First-principles data

At the Boltzmann equation in r2SCAN level, orthorhombic O4SnZr in Pmmm (temperature: 300) shows a mean lattice thermal conductivity at 300 K by the Boltzmann equation in r2SCAN of 23.63 W/(m K), a lattice thermal conductivity in r2SCAN at 300 K in the worst direction of 20.1 W/(m K), a ratio of the best direction's lattice thermal conductivity to the worst's at 300 K by the Boltzmann equation in r2SCAN of 1.51, a mean width of the phonons, as a share of their frequency, at 300 K by the Boltzmann equation in r2SCAN of 1.34 % and a share of the lattice thermal conductivity that is tunnelling between modes at 300 K by the Boltzmann equation in r2SCAN of 2.10 %.

At the r2SCAN+rVV10 level, trigonal KBa2SnBiH2(CN2) in P3m1 shows a formation energy of -0.61 eV/atom.

At the r2SCAN+rVV10 level, orthorhombic AlPtSc(010) in Cmcm shows a surface energy of 1.86 J/m2.

At the DFT-HSE06 level, orthorhombic LaO7Sn2Y in Imma shows a calculated band gap of 4.46 eV.

According to Meep, on r2SCAN with the gap of HSE06, rhombohedral InO12Rh4Y3 in R3 has a wire-grid extinction ratio at 193 nm of 45.1 dB and a wire-grid transmittance at 193 nm of 27 %.

At the DFT-r2SCAN level, tetragonal Ba3GeSc in P4/nmm shows a formation energy of -0.43 eV/atom.

According to DFT-r2SCAN, the (110) surface of Nb3Ge in P42/n has a surface energy of 1.89 J/m2.

According to r2SCAN+rVV10, rhombohedral InPSSi in R3m has a density of 3.67 g/cm³, an energy above competing phases of 111 meV/atom and a cohesive energy of 3.87 eV/atom.

At the DFT-r2SCAN level, tetragonal CdNa4Tl3(101) in P-4m2 shows a surface energy of 0.37 J/m2.

At the DFT-HSE06 level, PtGeTe in P213 shows a calculated band gap of 0.52 eV.

At the DFT-r2SCAN level, C17H50Br in P1 shows a least plasma energy over polarisations of 0.00 eV, a ratio of the second-greatest to the greatest of the three principal plasma energies of 0.13, a share of sunlight that a flat surface absorbs of 81 %, a transmittance of daylight through a film 10 nm thick of 98 %, a plasmonic quality −ε1/ε2 at 633 nm of 0.00 and a reflectance at 633 nm of 23 %.

According to DFT-HSE06, β-As2Te3 in R-3m has a calculated least direct gap of 0.56 eV. Experimentally, As2Te3 (C2/m) has a band gap of 0.43 eV.

At the r2SCAN+rVV10 level, rhombohedral B2MgO6Sr2 in R-3m shows a formation energy of -3.10 eV/atom.

According to revTPSS, Sr3AuSi3 in C2/m has a density of 4.92 g/cm³ and a states at Fermi level of 0.42 per eV per atom.

According to Boltzmann equation in r2SCAN, orthorhombic Al3GaO6 in Pna2_1 has a share of the lattice thermal conductivity that is tunnelling between modes at 300 K by the Boltzmann equation in r2SCAN of 12.72 %, a ratio of the best direction's lattice thermal conductivity to the worst's at 300 K by the Boltzmann equation in r2SCAN of 1.26, a lattice thermal conductivity in its worst direction at 300 K by the Boltzmann equation in r2SCAN of 6.06 W/(m K), a mean width of the phonons, as a share of their frequency, at 300 K by the Boltzmann equation in r2SCAN of 1.42 %, a mean lattice thermal conductivity at 300 K by the Boltzmann equation in r2SCAN of 6.59 W/(m K) and a mean lattice thermal conductivity in r2SCAN at 300 K in grains of 20 nm of 3.1 W/(m K).

According to DFT-r2SCAN, hexagonal BeS(11-20) in P6_3/mmc (remark: perhaps lowered by a distortion) has a surface energy of 0.08 J/m2.

At the DFT-r2SCAN level, the (211) surface of Ca3SbO in Pm-3m shows a surface energy of 0.36 J/m2.

At the DFT-HSE06 level, tetragonal Ga2Se5 in I4/m shows a calculated band gap of 2.28 eV.

According to DFT-r2SCAN, CoSc6AlO12 in R-3 has a shear modulus of 91 GPa and a Young's modulus of 237 GPa.

At the DFT-r2SCAN level, orthorhombic Mo2Na2O12TlW2 in Pmma shows a width of the clear window above the lowest plasmon of 1.16 eV, a width of the hyperbolic range of photon energy of 0.00 eV, a chroma C* of 39, a lightness L* of 37, a redness a* of 39 and a yellowness b* of 0.0.

At the DFT-HSE06 level, cubic AsRhZr in F-43m shows a calculated least direct gap of 1.98 eV.

At the r2SCAN+rVV10 level, rhombohedral AsP3Pb4 in R-3 shows a shear modulus of 10 GPa and a Young's modulus of 25 GPa.

According to r2SCAN's bands fitted to HSE06's (with spin-orbit coupling), stannite Cu2ZnSiTe4 in I-42m (temperature: 900, bands: hse06, carriers: electrons, doping: 19) has a band gap of the bands used, in HSE06 with spin-orbit coupling of 0.83 eV.

At the DFT-r2SCAN level, tetragonal NbO3Rb in P4mm shows an electronic permittivity by r2SCAN of 3.89.